Computed values

* CaS₄Sr [C2/m]: PBEsol+D3(BJ) calculated smallest direct gap 0.295 eV
* GeO₄Si [Cmmm], at the lattice parameters of SnSiO₄: HSE calculated smallest direct gap 2.958 eV
* Ge₂Sb₂Se₅ [Cm], uniaxial strain ∥ [100]: +1%: GW (G0W0 from HSE06) calculated smallest direct gap 0.293 eV
* C₁₈H₁₀Cl₂O₂S₂ [P1̄], uniaxial strain ∥ [100]: -3.6%: HISS calculated smallest direct gap 2.200 eV; vs lab value: unstrained C18H10Cl2O2S2 (P-1): optical gap 2.08 eV (295 K, optical spectroscopy)
* H₆Li₂Pt [Fm3̄m]: LDA calculated smallest direct gap 4.271 eV
* As₃Fe₂P₅Si₈ [P1], P1 configuration, 47% heteroatomic pairs: HSEsol calculated smallest direct gap 1.842 eV
* beta-Li3PO4 [Pmn21], -3% uniaxial strain along [100]: HSE calculated smallest direct gap 7.946 eV; vs lab value: unstrained Li3PO4 (Pnma): optical gap 8.37 eV (single crystal, 78 K, optical absorption edge at K = 100 cm-1)
* Ca₄GeS₃Te₂ [C2], uniaxial strain ∥ [100]: -2.4%: r2SCAN0 calculated smallest direct gap 3.490 eV
* CdRb₂Sb₂Sr [P4̄m2]: DD-PBE0 calculated smallest direct gap 1.225 eV
* cristobalite-type GeO₂ [P4₁2₁2]: HSE calculated smallest direct gap 5.552 eV; vs lab value: GeO2 (rutile, P42/mnm): band gap 4.68 eV
* C8O4Se2 [Pnnm], at 0.5 GPa: revM11 calculated smallest direct gap 7.101 eV
* Cs2PdHgBr6 [I4/mmm]: GW (G0W0 from PBEsol) calculated smallest direct gap 2.225 eV
* GaInS₃ [Cmc2₁], uniaxial strain ∥ [001]: +0.5%: HSE06+D3(BJ) calculated smallest direct gap 2.914 eV; vs lab value: unstrained GaInS3 (P61): band gap 2.73 eV (imaging spectroscopic ellipsometry)
* HgMg2Zn2SeTe4 [Cm], -1% biaxial strain in the (010) plane: r²SCAN calculated smallest direct gap 0.755 eV
* Cs₃H₃MoO₃ [R3]: r²SCAN calculated smallest direct gap 3.328 eV
* CdLi₂S₂Se₂Si [Cc], +0.75% (001) biaxial strain: GGA-PBEsol calculated smallest direct gap 1.888 eV
* CuNaSe [Cmme], -2% (001) biaxial strain: DD-r2SCANH calculated smallest direct gap 3.704 eV, median energy of the optical transitions 6.715 eV
* Pb2TiSnO6 [Fm-3m]: WC calculated smallest direct gap 2.529 eV
* B1 NY, sheared by +1.12% between the [001] and [110] axes: r²SCAN calculated smallest direct gap 0.959 eV; vs lab value: unstrained NY (Fm-3m): smallest direct gap 1.45 eV (powder, optical absorption edge)
* Al₄InN₇Sc₂ [R3m]: evGW0@r2SCAN calculated smallest direct gap 2.800 eV
* BiSb3S2Se2Te2 [Pm], -3.6% uniaxial strain along [100], other dimensions held: GLLB-SC calculated smallest direct gap 0.642 eV
* Si3As4 [P-43m], -3% uniaxial strain along [111]: r²SCAN calculated smallest direct gap 0.531 eV
* rock-salt BaO: WC calculated smallest direct gap 1.920 eV; vs lab value: smallest direct gap 3.98 eV (NaCl type, single crystal, 2 K, direct gap at X point)
* Bi₄SSeTe₄ [Pm]: rev-vdW-DF2 calculated smallest direct gap 0.468 eV